Calculated properties

rock-salt CaS, (001) plane strained biaxially by +0.75% / PBE+D3 / hole conductivity effective mass (directional harmonic mean) 0.499 m₀ / strain energy per atom 1.135 meV atom⁻¹ / mean in-plane normal stress in the tension-positive convention 1.036 GPa
ZnCdGaSc3O8 in R3m / DFT (PBEsol) / calculated E_gap 2.67 eV
LaIrGe3 in I4mm, +2% biaxial strain in the (001) plane / r2SCAN meta-GGA / lattice parameter a 4.537 Å / lattice parameter c 9.922 Å / density ρ 8.927 g/cc / average nearest-neighbor distance 2.611 Å / shortest La–neighbor distance in the first coordination shell 3.279 Å / distance from La to its farthest first-shell neighbor 3.581 Å [experiment: unstrained LaIrGe3 (I4mm): a = 4.434 Å (single crystal, 300 K, single-crystal X-ray diffraction)]
Pt5InP in P4/mmm, under biaxial strain of +1% in the (110) plane, other dimensions fixed / DFT (PBE) / average nearest-neighbor distance 2.571 Å / shortest In–neighbor distance in the first coordination shell 2.825 Å / distance from In to its farthest first-shell neighbor 2.931 Å